Calculated properties

When cubic cadmium selenide (F-43m, cubic) is calculated with PBE, the hole eff. mass (directional harmonic avg.) is 0.160 m_e. Experiment gives CdSe (P63mc) a hole mass of 0.6 m_e. We ran PBEsol on tetragonal lead titanate (P4mm, tetragonal) (+2% biaxial strain in the (001) plane) and found that its hole eff. mass (directional harmonic avg.) is 0.486 m_e, its Voigt–Reuss–Hill shear modulus is 28.50 GPa, its E<sub>VRH</sub> is 77.91 GPa, its single-crystal elastic constant C11 is 234.9 GPa and its single-crystal elastic constant C12 is 94.19 GPa. Measurements on unstrained PbTiO3 (P4mm) find a Young's modulus of 81 GPa (298 K). Measurements on unstrained PbTiO3 (perovskite, P4mm) find a C11 of 235 GPa (300 K, Brillouin scattering). Measurements on unstrained PbTiO3 (tetragonal, P4mm) find a C12 of 90 GPa. When zinc-blende BP (F-43m) (+2.25% shear strain between [110] and [001]) is calculated with revPBE, the hole eff. mass (directional harmonic avg.) is 0.292 m_e. When AlBP2 (P-4m2) is calculated with PBEsol, the hole eff. mass (directional harmonic avg.) is 0.312 m_e, the Voigt–Reuss–Hill shear modulus is 74.93 GPa, the E<sub>VRH</sub> is 184.9 GPa, the single-crystal elastic constant C11 is 224.1 GPa and the single-crystal elastic constant C12 is 32.74 GPa. We ran GLLB-SC on In<sub>2</sub>AlN<sub>3</sub> (P-3m1, trigonal) (-1.2% uniaxial strain along [0001]) and found that its hole eff. mass (directional harmonic avg.) is 0.791 m_e. We ran LAK on ordered Sn<sub>0.5</sub>Ge<sub>0.25</sub>Si<sub>0.25</sub> (P-4m2, tetragonal) and found that its hole eff. mass (directional harmonic avg.) is 0.084 m_e. When ordered In<sub>0.5</sub>Al<sub>0.5</sub>N (R3m, rhombohedral) is calculated with PBE, the hole eff. mass (directional harmonic avg.) is 0.345 m_e. We ran SCAN on defect chalcopyrite cadmium gallium telluride (I-4, tetragonal) and found that its hole eff. mass (directional harmonic avg.) is 0.219 m_e. We ran GLLB-SC on K<sub>2</sub>PdC<sub>2</sub> (P-3m1, trigonal) (remark: doubtful) and found that its hole eff. mass (directional harmonic avg.) is 0.745 m_e. We ran r2SCAN on boron subphosphide (R-3m, rhombohedral) (+1.2% biaxial strain in the (0001) plane) (remark: doubtful) and found that its hole eff. mass (directional harmonic avg.) is 0.560 m_e. We ran r2SCAN on antifluorite lithium telluride and found that its hole eff. mass (directional harmonic avg.) is 0.499 m_e. We ran PBEsol on bromellite (beryllium oxide) and found that its hole eff. mass (directional harmonic avg.) is 1.027 m_e, its Voigt–Reuss–Hill shear modulus is 154.1 GPa, its E<sub>VRH</sub> is 373.9 GPa, its single-crystal elastic constant C11 is 435.9 GPa and its single-crystal elastic constant C12 is 125.5 GPa. As measured, it has a shear modulus of 161.8 GPa (bromellite, ultrasonic), a Young's modulus of 310 GPa (ceramic, 98% BeO), a C11 of 460.6 GPa (bromellite, single crystal) and a C12 of 126.5 GPa (wurtzite, single crystal, 298 K, adiabatic). We ran PBEsol on hexagonal Li3P (P63/mmc) and found that its hole eff. mass (directional harmonic avg.) is 0.638 m_e. We ran PBE on HfSiC2 (R3m) (+2.4% biaxial strain in the (0001) plane, other dimensions held) (remark: doubtful) and found that its hole eff. mass (directional harmonic avg.) is 1.119 m_e. When Cs4IBr3 (Im-3m) is calculated with PBE, the hole eff. mass (directional harmonic avg.) is 0.979 m_e, the Voigt–Reuss–Hill shear modulus is 8.61 GPa, the E<sub>VRH</sub> is 22.06 GPa, the highest Gamma-point phonon wavenumber of the calculated cell is 87.62 cm^-1, the E<sub>mix</sub> (ref. CsBr and CsI, both Pm-3m) is 14.00 meV per atom and the ν<sub>H</sub> is 0.281. When ordered ZnTe<sub>0.25</sub>Se<sub>0.75</sub> (P-43m, cubic) is calculated with vdW-DF-cx, the hole eff. mass (directional harmonic avg.) is 0.210 m_e, the Voigt–Reuss–Hill shear modulus is 22.70 GPa, the E<sub>VRH</sub> is 60.39 GPa, the highest Gamma-point phonon wavenumber of the calculated cell is 212.9 cm^-1, the E<sub>mix</sub> (ref. ZnSe and ZnTe, both F-43m) is 17.19 meV per atom and the ν<sub>H</sub> is 0.330. When magnesium cyanamide (R-3m, rhombohedral) is calculated with PBEsol, the hole eff. mass (directional harmonic avg.) is 1.176 m_e, the Voigt–Reuss–Hill shear modulus is 25.62 GPa, the E<sub>VRH</sub> is 70.95 GPa, the single-crystal elastic constant C11 is 147.4 GPa and the single-crystal elastic constant C12 is 45.21 GPa. When ZnTe (F-43m) (-0.5% biaxial strain in the (001) plane) is calculated with PBEsol, the hole eff. mass (directional harmonic avg.) is 0.185 m_e, the Voigt–Reuss–Hill shear modulus is 24.18 GPa, the E<sub>VRH</sub> is 62.96 GPa, the total energy per atom referenced to zero strain is 0.502 meV per atom and the ν<sub>H</sub> is 0.302. In experiments on unstrained ZnTe (F-43m), the shear modulus is 23.5 GPa, the Young's modulus is 61.3 GPa (bulk sample, nanoindentation) and the Poisson's ratio is 0.3. In experiments on unstrained ZnTe (zincblende, F-43m), the hole mass is 0.65 m_e. When cubic ceria (+1.5% biaxial strain in the (001) plane) is calculated with MS2, the hole eff. mass (directional harmonic avg.) is 1.450 m_e, the total energy per atom referenced to zero strain is 6.760 meV per atom and the average in-plane normal stress (+ tensile, − compressive) is 5.840 GPa. We ran LDA on Pb2CdS3 (P-3m1) and found that its hole eff. mass (directional harmonic avg.) is 0.429 m_e, its Voigt–Reuss–Hill shear modulus is 28.85 GPa, its E<sub>VRH</sub> is 76.66 GPa, its single-crystal elastic constant C11 is 109.0 GPa and its single-crystal elastic constant C12 is 56.08 GPa. When lanthanum yttrium oxide (P3m1, trigonal) (at 1.5 GPa) is calculated with LDA (remark: doubtful), the hole eff. mass (directional harmonic avg.) is 1.116 m_e. We ran PBEsol on GaB<sub>2</sub>N<sub>2</sub>P (P3m1, trigonal) (on the lattice of AlB2N2P) and found that its hole eff. mass (directional harmonic avg.) is 0.370 m_e. We ran PBEsol on cubic boron nitride (-1% biaxial strain in the (111) plane) and found that its hole eff. mass (directional harmonic avg.) is 0.534 m_e, its Voigt–Reuss–Hill shear modulus is 402.7 GPa, its E<sub>VRH</sub> is 911.3 GPa, its total energy per atom referenced to zero strain is 4.051 meV per atom and its average in-plane normal stress (+ tensile, − compressive) is -11.16 GPa. Measurements on unstrained BN (cubic (c-BN), F-43m) find a shear modulus of 405 GPa. Measurements on unstrained BN (cubic, F-43m) find a Young's modulus of 847 GPa. When Cd2SSe (P-4m2) (-2.4% biaxial strain in the (001) plane) is calculated with WC, the hole eff. mass (directional harmonic avg.) is 0.169 m_e.